formula	space group	case	experimental value	functional	vacuum work function [eV]
CsCl-type RuTi	-	(221) surface plane	-	r²SCAN	3.94
Zn3Cu2Ca3	#63	(021) surface plane	-	r²SCAN	2.95
B2 PtSc	-	(111) surface plane	-	r²SCAN	3.54
ordered NiSn0.75Si0.25	#11	(001) surface plane, spin-restricted	-	r²SCAN	4.41
Zr3Y2Ge4	#14	(30-2) surface plane	-	r2SCAN+rVV10	3.66
Pd4B	#15	(021) surface plane	-	RPBE	4.59
OsMg2Sc3	#164	(0001) surface plane	-	r²SCAN	3.60
Nd2Nb3Si4	Pnma	(010) surface	-	r²SCAN	4.15
OsTi11B24	#166	(01-12) surface plane	-	r²SCAN	3.88
Ti3Se4	#176	(12-31) surface plane	-	r²SCAN	4.61
SnCu5La	#62	(110) surface plane	-	r²SCAN	3.73
body-centered cubic V	-	(211) surface plane	V (Im-3m): work function = 4.3 eV	GGA-PBEsol	3.99